At the G0W0 with spin-orbit coupling level, SbAsTe3 in C2/m, #12 shows a calculated band gap of 0.31 eV. According to HSE06, FeSi-type RuGe has a calculated band gap of 0.62 eV. Experimentally, it has a band gap of 0.15 eV (B20 cubic, ceramic, electrical resistivity). According to HSE06, ZnAl2Te4 in I-4 has a calculated band gap of 2.53 eV. According to PBEsol, Sr3Al2Si2 in Immm, #71 has a calculated band gap of 0.00 eV. At the HSE06 level, ordered Mg0.75Hg0.25Te in P-43m, #215 shows a calculated band gap of 1.97 eV. At the r2SCAN level, CoZn2 in I41/amd, #141 shows a calculated band gap of 0.00 eV. According to DD-r2SCANH with spin-orbit coupling, CuAlTeS in Cc, #9 has a calculated band gap of 2.68 eV. At the DD-r2SCANH with spin-orbit coupling level, cubic ZnS shows a calculated band gap of 3.97 eV. Measurements on it find a band gap of 3.54 eV (sphalerite, 298 K). At the HSE06 level, ordered Hf0.875Zr0.125O2 in P-1, #2 shows a calculated band gap of 5.59 eV. According to r2SCAN, NbAs in I41md has a calculated band gap of 0.00 eV. In the lab, it shows a band gap of 0 eV (a metal, no gap). According to DD-r2SCANH with spin-orbit coupling, Y2HfO5 in Pnma has a calculated band gap of 5.56 eV. According to DD-r2SCANH with spin-orbit coupling, Zn2InPN4 in Pmn21, #31 has a calculated band gap of 3.26 eV.